Calculated properties

Experiment gives Sr2TiO4 (I4/mmm) a band gap of 3.5 eV (powder, UV-Vis against BaSO4). At the DD-RSH-CAM level, Ruddlesden-Popper Sr2TiO4 (space group I4/mmm) shows a computed E_g (DD-RSH-CAM) of 4.83 eV.
As measured, ZnIn2Se4 (I-4) has a band gap of 1.82 eV. At the DD-RSH-CAM level, ZnIn2Se4 (space group I-4) (against: water) shows a computed E_g (DD-RSH-CAM) of 2.40 eV.
Experiment gives AgAlTe2 (I-42d) a band gap of 2.2 eV (chalcopyrite). At the DD-RSH-CAM level, chalcopyrite AgAlTe2 shows a computed E_g (DD-RSH-CAM) of 2.55 eV.